First-principles data

Calculations on ZnHgO2 (space group C2/c) (-3% biaxial strain in the (001) plane) with DFT-r2SCAN yield a length of lattice vector a of 12.20 Å, a b-axis length of 3.049 Å, a unit cell dimension c of 5.801 Å, a mass density of 9.544 g/cm^3, a nearest-neighbor distance averaged over all atoms of 2.018 Å and a d_min(Hg–first shell) of 2.008 Å.
With DFT-HSE06, we obtain for Sr2AlNbO6 (space group Fm-3m) (+3% biaxial strain in the (111) plane) a length of lattice vector a of 7.891 Å, a mass density of 5.295 g/cm^3, a nearest-neighbor distance averaged over all atoms of 2.113 Å, a d_min(Nb–first shell) of 1.992 Å, a longest Nb bond length in the first coordination shell of 1.992 Å and an ε_⊥ (normal to the (111) plane) of -1.502 %. In experiments on unstrained Sr2AlNbO6 (Fm-3m), a = 7.779 Å (295 K, X-ray powder diffraction).
With DFT-PBEsol, we obtain for orthorhombic ordered AlP₀.₇₅Sb₀.₂₅ (space group Amm2, orthorhombic) a length of lattice vector a of 3.982 Å, a b-axis length of 7.980 Å, a unit cell dimension c of 11.27 Å, a mass density of 2.991 g/cm^3, a nearest-neighbor distance averaged over all atoms of 2.404 Å and a d_min(Sb–first shell) of 2.556 Å.
Calculations on trigonal ordered Hg₀.₂₅Zn₀.₇₅Se₀.₇₅Te₀.₂₅ (space group P3m1, trigonal) with DFT-r2SCAN yield a length of lattice vector a of 4.138 Å, a unit cell dimension c of 13.85 Å, a mass density of 6.154 g/cm^3 and a nearest-neighbor distance averaged over all atoms of 2.515 Å.
Calculations on cubic Ti-Ru compound TiRu₃ (space group Pm3̄m, cubic) with DFT-r2SCAN yield a length of lattice vector a of 3.825 Å, a mass density of 10.41 g/cm^3 and a nearest-neighbor distance averaged over all atoms of 2.705 Å.
Calculations on trigonal Ga₅InPAs₅ (space group P3m1, trigonal) with DFT-r2SCAN yield a length of lattice vector a of 4.017 Å, a unit cell dimension c of 19.95 Å, a mass density of 5.175 g/cm^3 and a nearest-neighbor distance averaged over all atoms of 2.450 Å.
Calculations on tetragonal Mg-Pt-Ag compound Mg₂PtAg (space group P4/mmm, tetragonal) with DFT-r2SCAN yield a length of lattice vector a of 3.076 Å, a unit cell dimension c of 7.069 Å, a mass density of 8.729 g/cm^3 and a nearest-neighbor distance averaged over all atoms of 2.760 Å.
With DFT-PBEsol, we obtain for rhombohedral PbGe₄S₂Se₃ (space group R3m, rhombohedral) a length of lattice vector a of 3.927 Å, a unit cell dimension c of 49.39 Å, a mass density of 6.033 g/cm^3 and a nearest-neighbor distance averaged over all atoms of 2.696 Å.
Calculations on orthorhombic HfTi₂N (hafnium titanium nitride) (space group Cmmm, orthorhombic) with DFT-r2SCAN yield a length of lattice vector a of 4.601 Å, a b-axis length of 8.459 Å, a unit cell dimension c of 3.047 Å, a mass density of 8.072 g/cm^3 and a nearest-neighbor distance averaged over all atoms of 2.110 Å.
With DFT-r2SCAN, we obtain for monoclinic YSc₂In₂N₅ (yttrium scandium indium nitride) (space group Cm, monoclinic) a length of lattice vector a of 10.88 Å, a b-axis length of 3.291 Å, a unit cell dimension c of 8.013 Å, a mass density of 6.331 g/cm^3, a nearest-neighbor distance averaged over all atoms of 2.268 Å and a lattice parameter β (conventional cell) of 118.9 °.
With DFT-r2SCAN, we obtain for PtAu2Zn3 (space group P4/mmm) a length of lattice vector a of 2.919 Å, a unit cell dimension c of 10.66 Å, a mass density of 14.35 g/cm^3 and a nearest-neighbor distance averaged over all atoms of 2.700 Å.
With DFT-r2SCAN, we obtain for monoclinic ordered NbAs₀.₅P₀.₅ (space group Pc, monoclinic) a length of lattice vector a of 4.809 Å, a b-axis length of 4.809 Å, a unit cell dimension c of 6.281 Å, a mass density of 7.218 g/cm^3, a nearest-neighbor distance averaged over all atoms of 2.566 Å and a lattice parameter β (conventional cell) of 112.5 °.
With DFT-r2SCAN, we obtain for zinc blende ZnSe (space group F4̄3m, cubic) a length of lattice vector a of 5.665 Å, a mass density of 5.273 g/cm^3, a nearest-neighbor distance averaged over all atoms of 2.453 Å, a d_min(Zn–first shell) of 2.453 Å and a longest Zn bond length in the first coordination shell of 2.453 Å. In the lab, it shows a = 5.668 Å (cubic, 300 K) and a density of 5.27 g/cm³ (Irtran 4).
Calculations on trigonal AgAlSe₂ (silver aluminium selenide) (space group P3m1, trigonal) (ε_[11̄00] = +1%, uniaxial) with DFT-HSE06 yield a length of lattice vector a of 3.745 Å, a unit cell dimension c of 7.131 Å, a mass density of 5.652 g/cm^3, a nearest-neighbor distance averaged over all atoms of 2.546 Å, a d_min(Se–first shell) of 2.515 Å and a longest Se bond length in the first coordination shell of 2.819 Å. Measurements on unstrained AgAlSe2 (chalcopyrite, I-42d) find a density of 4.99 g/cm³ (298 K).
With DFT-PBEsol, we obtain for rhombohedral NaErSe₂ (sodium erbium selenide) (space group R3̄m, rhombohedral) a length of lattice vector a of 4.092 Å, a unit cell dimension c of 20.45 Å, a mass density of 5.851 g/cm^3 and a nearest-neighbor distance averaged over all atoms of 2.872 Å. Experimentally, it has a = 4.091, c = 20.8 Å (NaFeO2 type).
With DFT-r2SCAN, we obtain for cubic Mg-Ti-Ru-Ir compound MgTiRuIr (space group F4̄3m, cubic) (-1% (111) biaxial strain) a length of lattice vector a of 6.127 Å, a mass density of 10.56 g/cm^3, a nearest-neighbor distance averaged over all atoms of 2.640 Å, a d_min(Ti–first shell) of 2.639 Å, a longest Ti bond length in the first coordination shell of 2.696 Å and an ε_⊥ (normal to the (111) plane) of 0.918 %.
With r2SCAN+rVV10, we obtain for trigonal ordered SnW₀.₅Mo₀.₅S₄ (space group P3m1, trigonal) a length of lattice vector a of 3.373 Å, a unit cell dimension c of 24.67 Å, a mass density of 5.286 g/cm^3 and a nearest-neighbor distance averaged over all atoms of 2.498 Å.
With DFT-r2SCAN, we obtain for GaInNAs (space group Pmn21) (-1% biaxial strain in the (001) plane) a length of lattice vector a of 3.741 Å, a b-axis length of 7.398 Å, a unit cell dimension c of 5.369 Å, a mass density of 6.113 g/cm^3, a nearest-neighbor distance averaged over all atoms of 2.117 Å and a d_min(Ga–first shell) of 1.936 Å.
With DFT-HSE06, we obtain for cesium silver bismuth bromide double perovskite (under 4 GPa pressure) a length of lattice vector a of 10.93 Å, a mass density of 5.402 g/cm^3, a nearest-neighbor distance averaged over all atoms of 2.935 Å, a d_min(Bi–first shell) of 2.772 Å, a longest Bi bond length in the first coordination shell of 2.772 Å and a relative volume change of -12.15 %. In the lab, Cs2AgBiBr6 (cubic double perovskite, Fm-3m) at ambient pressure shows a = 11.278 Å (300 K, neutron powder diffraction).
Calculations on hexagonal Sr-Pd-Ga compound Sr₂PdGa₃ (space group P6̄m2, hexagonal) with DFT-PBEsol yield a length of lattice vector a of 4.313 Å, a unit cell dimension c of 9.096 Å, a mass density of 5.561 g/cm^3, a nearest-neighbor distance averaged over all atoms of 2.769 Å and an average nearest-neighbor distance around Ga (CN = 3) of 2.490 Å.
Calculations on rhombohedral HgCd₆S₆Se (space group R3m, rhombohedral) with DFT-HSE06 yield a length of lattice vector a of 4.191 Å, a unit cell dimension c of 71.86 Å, a mass density of 5.223 g/cm^3 and a nearest-neighbor distance averaged over all atoms of 2.556 Å.
With DFT-r2SCAN, we obtain for trigonal MnHfSb₂ (manganese hafnium antimonide) (space group P3̄m1, trigonal) a length of lattice vector a of 4.079 Å, a unit cell dimension c of 6.501 Å, a mass density of 8.455 g/cm^3, a nearest-neighbor distance averaged over all atoms of 2.837 Å and an average nearest-neighbor distance around Mn (CN = 6) of 2.812 Å.
Calculations on tetragonal La₂ZnO₂ (lanthanum zinc oxide) (space group I4/mmm, tetragonal) with DFT-PBEsol yield a length of lattice vector a of 4.099 Å, a unit cell dimension c of 12.63 Å, a mass density of 5.871 g/cm^3 and a nearest-neighbor distance averaged over all atoms of 2.592 Å.
Calculations on Mg4Bi2AsPO12 (space group Amm2) (at 6 GPa) with DFT-r2SCAN yield a length of lattice vector a of 5.279 Å, a b-axis length of 7.725 Å, a unit cell dimension c of 11.73 Å, a mass density of 5.643 g/cm^3, a nearest-neighbor distance averaged over all atoms of 1.804 Å and a longest As bond length in the first coordination shell of 1.678 Å.
Calculations on γ-lead tetragermanate with DFT-HSE06 yield a length of lattice vector a of 7.373 Å, a b-axis length of 11.52 Å, a unit cell dimension c of 4.652 Å, a mass density of 5.946 g/cm^3, a nearest-neighbor distance averaged over all atoms of 1.803 Å and a lattice parameter β (conventional cell) of 114.9 °. When it is measured, a = 7.328, b = 11.447 Å (diffraction structure determination, on the paper's own axes). When PbGe4O9 (otjisumeite) is measured, the density is 5.77 g/cm³ (single crystal, calculated from X-ray cell).
With DFT-r2SCAN, we obtain for stannite-type copper manganese tin selenide (+1% (001) biaxial strain) a length of lattice vector a of 5.821 Å, a unit cell dimension c of 11.26 Å, a mass density of 5.367 g/cm^3, a nearest-neighbor distance averaged over all atoms of 2.459 Å, a d_min(Cu–first shell) of 2.423 Å and a longest Cu bond length in the first coordination shell of 2.423 Å. As measured, unstrained Cu2MnSnSe4 (I-42m) has a = 5.766 Å. As measured, unstrained Cu2MnSnSe4 (tetragonal, I-42m) has a density of 5.42 g/cm³ (experimental density).
With DFT-HSE06, we obtain for tetragonal Be₄CdTe₅ (beryllium cadmium telluride) (space group I4̄m2, tetragonal) (ε_[001] = -1.6%, uniaxial) a length of lattice vector a of 4.096 Å, a unit cell dimension c of 29.16 Å, a mass density of 5.340 g/cm^3, a nearest-neighbor distance averaged over all atoms of 2.484 Å, a d_min(Be–first shell) of 2.443 Å and a longest Be bond length in the first coordination shell of 2.462 Å.
With DFT-r2SCAN, we obtain for tetragonal SnGe₄C (space group I4̄m2, tetragonal) (under 2 GPa pressure) a length of lattice vector a of 3.813 Å, a unit cell dimension c of 16.61 Å, a mass density of 5.794 g/cm^3, a nearest-neighbor distance averaged over all atoms of 2.304 Å, a d_min(Sn–first shell) of 2.539 Å and a longest Sn bond length in the first coordination shell of 2.539 Å.
With DFT-r2SCAN, we obtain for trigonal In₃NAs₂ (space group P3m1, trigonal) a length of lattice vector a of 4.052 Å, a unit cell dimension c of 10.07 Å, a mass density of 5.894 g/cm^3, a nearest-neighbor distance averaged over all atoms of 2.405 Å, a d_min(In–first shell) of 2.163 Å and a longest In bond length in the first coordination shell of 2.641 Å.
Calculations on tetragonal Cu₂CrS₄ (copper chromium sulfide) (space group I4̄2m, tetragonal) with r2SCAN+rVV10 yield a length of lattice vector a of 5.217 Å, a unit cell dimension c of 9.946 Å, a mass density of 3.771 g/cm^3, a nearest-neighbor distance averaged over all atoms of 2.161 Å, a d_min(S–first shell) of 2.125 Å and a longest S bond length in the first coordination shell of 2.250 Å.
Calculations on trigonal BaTeWO₆ (space group P3, trigonal) with DFT-PBEsol yield a length of lattice vector a of 5.592 Å, a unit cell dimension c of 5.351 Å, a mass density of 6.243 g/cm^3 and a nearest-neighbor distance averaged over all atoms of 1.954 Å.
With r2SCAN+rVV10, we obtain for r-boron nitride (under 4.5 GPa pressure) a length of lattice vector a of 2.493 Å, a unit cell dimension c of 8.997 Å, a mass density of 2.553 g/cm^3, a nearest-neighbor distance averaged over all atoms of 1.439 Å, a d_min(N–first shell) of 1.439 Å and a longest N bond length in the first coordination shell of 1.439 Å. In the lab, BN (r-BN, R3m) at ambient pressure shows a = 2.504, c = 10.01 Å. In the lab, BN (rhombohedral, R3m) at ambient pressure shows a density of 2.25 g/cm³.